{"compound": "BaGaSiH", "space_group": "P3m1", "measured": "volume = 21.11 Å³/atom (diffraction)", "method": "PET-OMAD-S (machine-learned potential)", "average volume per atom [Å³/atom]": 20}
{"compound": "B2 GaRu", "method": "PBE", "elastic Debye temperature θD [K]": 414.8}
{"compound": "defect chalcopyrite zinc indium selenide", "measured": "volume = 26.60 Å³/atom (diffraction)", "method": "PBEsol", "average volume per atom [Å³/atom]": 26}
{"compound": "ordered Sc0.5Ga0.5N", "space_group": "P3m1, no. 156", "system": "lattice parameters set to ScInN2 values", "method": "PW91+SOC", "remark": "doubtful", "harmonic mean of the directional hole effective masses [m_e]": 0.509}
{"compound": "scheelite strontium tungsten oxide", "space_group": "I4_1/a, no. 88", "measured": "formation enthalpy = -398.3 kcal/mol (298 K)", "method": "PBEsol", "E_f [eV atom⁻¹]": -2.7}
{"compound": "HgNaF2", "space_group": "R-3m, no. 166", "method": "r²SCAN+D3(BJ)", "density of states within about 0.2 eV of the Fermi energy [states/eV per atom]": 0.204, "avg. Fermi velocity vF [10⁵ m/s]": 4.493}
{"compound": "ZnLa", "space_group": "Pm-3m, no. 221", "system": "-0.5% (110) biaxial strain", "method": "PBE", "density of states within about 0.2 eV of the Fermi energy [states/eV per atom]": 0.994, "avg. Fermi velocity vF [10⁵ m/s]": 4.452}
{"compound": "layered lithium cobaltate", "space_group": "R-3m, no. 166", "system": "+1.5% (0001) biaxial strain", "method": "RPBE", "lowest zone-center optical phonon frequency (negative if imaginary) [cm⁻¹]": 206.2}
{"compound": "GaInScN3", "space_group": "P3m1, no. 156", "method": "PBE", "harmonic mean of the directional hole effective masses [m_e]": 0.664}
{"compound": "rock salt titanium(III) nitride", "system": "uniaxial strain ∥ [111]: +2.4%", "measured": "unstrained TiN (fcc, Fm-3m): resistivity = 21.7 μΩ cm (293 K)", "method": "r2SCAN", "electrical resistivity at 300 K [μΩ-cm]": 18}
{"compound": "ordered YSe0.5S0.5", "space_group": "P4/mmm, no. 123", "method": "PET-OMAD-S (machine-learned potential)", "average volume per atom [Å³/atom]": 22}
{"compound": "SnGaCaH", "space_group": "P3m1, no. 156", "system": "lattice parameters set to CaGaGeH values", "method": "WC", "calculated Eg [eV]": 0.0}